First-principles data

At the r2SCAN+rVV10 level, Pd2Se2IBr3 in Pm, #6 (remark: doubtful: the gap is so narrow that the bands may be crossed or inverted) shows a calculated smallest direct gap of 0.755 eV.
At the r2SCAN level, ordered Mg0.6Zn0.4O in R-3m, #166 shows an atomic volume of 9 Å^3/atom.
According to PBEsol, Zn3MgSe2Te2 in C2, #5 has a static dielectric constant ε0 of 10.
At the PET-OMAD-S (machine-learned potential) level, Ag4Pd2Y in I4/mmm, #139 shows a compression modulus of 120 GPa.
According to LDA, ordered Si0.75Ge0.25 in Fm-3m, #225 (in the unit cell of Ga3Ge) (remark: doubtful: the k-mesh, or the interpolation on it, may be too coarse) has a DOS near EF (about ±0.2 eV) of 0.461 states/eV per atom and a Fermi velocity averaged over the Fermi surface of 13.65 10⁵ m/s.
At the PBEsol level, HgCd3S2Te2 in P3m1, #156 ([0001] axis strained uniaxially by -1%) shows a softest optical mode frequency at q = 0 (negative if unstable) of 18.45 cm-1.
At the r2SCAN level, V2Ta in P-3m1 shows an atomic volume of 15 Å^3/atom. When V2Ta (Fd-3m) is measured, the volume is 15.29 Å³/atom (diffraction).
At the OFR2 level, IrCu3 in Pmmm shows an E_form of 0.1 eV/atom.
At the HSE06 level, MgBaTe2 in Cmcm, #63 shows a calculated Eg of 2.1 eV.
According to PBEsol, Al2AgAu2Mg in P-3m1, #164 has a ρλ product along [001] of 12.21 10⁻¹⁶ Ω m².
According to PBEsol, Re3Si4 in I4/mmm, #139 (at p = 4 GPa) has a softest optical mode frequency at q = 0 (negative if unstable) of 74.07 cm-1.
At the PBEsol level, Cd2Zn2MgTe5 in P1, #1 (remark: doubtful) shows a relative permittivity εr (electronic contribution, averaged over directions) of 8.153 and an orientationally averaged refractive index in the long-wavelength limit of 2.855.